Simulation summary

RuO2 (space group P42/mnm), +0.5% strain applied along the [001] axis / PW91 / density of states within about 0.2 eV of the Fermi level 0.579 states/eV per atom / energy relative to the unstrained cell 0.308 meV/atom / uniaxial stress, positive in tension 1.988 GPa
FeNiO2 (space group Imma) / PBE / net magnetic moment 1.50 μB per atom
KBa2Bi3O9 (space group P-3m1) / PBEsol / density 7.541 g/cm³ / mean distance to the nearest neighbour 2.306 Å / lattice constant a 6.082 Å / lattice constant c 7.455 Å / mean distance from the Bi site to its 6 nearest neighbours 2.153 Å
ordered MoS1.75Se0.25 (space group P3m1), at 4 GPa / PBE+D3(BJ) / change in volume -5.798 %
NiPtAu2 (space group P-6m2), on the lattice of PdPtAu2 / LDA / density of states within about 0.2 eV of the Fermi level 1.006 states/eV per atom / mean Fermi velocity 3.448 10⁵ m/s / spin polarisation near the Fermi level -46.91 % / largest spin moment on one atom 0.348 μB
Sn2S3Se (space group Pmc21), +2% uniaxial strain along [010], other dimensions held / HSE06@PBE / calculated smallest direct gap 1.599 eV
GaNbC2 (space group P63mc) / SevenNet-l3i5 (machine-learned potential) / elastic constant C44 62.06 GPa
Ir5Sn7 (space group I4mm) / vdW-DF / calculated band gap 0.00 eV
15R-ZnS (space group R3m), at 12 GPa / PBEsol / lattice constant a 3.635 Å / lattice constant c 44.73 Å / density 4.741 g/cm³ / mean distance to the nearest neighbour 2.228 Å / shortest distance from Zn to its first shell of neighbours 2.227 Å / longest distance from Zn to its first shell of neighbours 2.232 Å [experiment: ZnS (15R, R3m) at ambient pressure: a = 3.82, c = 46.8 Å (hexagonal axes); ZnS (phase not stated) at ambient pressure: density = 4 g/cm³ (powder, typical pigment grade)]
LaCuOSe (space group P4/nmm) / PBE0 / calculated band gap 3.22 eV [experiment: band gap = 2.8 eV (powder, diffuse reflectance absorption edge)]
vacancy-ordered double perovskite Cs2SnCl6 (space group Fm-3m) / r2SCAN / lowest optical phonon at the zone centre (negative if imaginary) 49.40 cm⁻¹ / mean electronic relative permittivity 2.731 / long-wavelength refractive index (mean over directions) 1.652 / birefringence (extraordinary less ordinary index) 0.000 [experiment: refractive index = 1.672 (cubic, at 589 nm)]
BiFeO3 (space group R3c), +2% isotropic strain within the (10-10) plane / LDA / calculated band gap 0.00 eV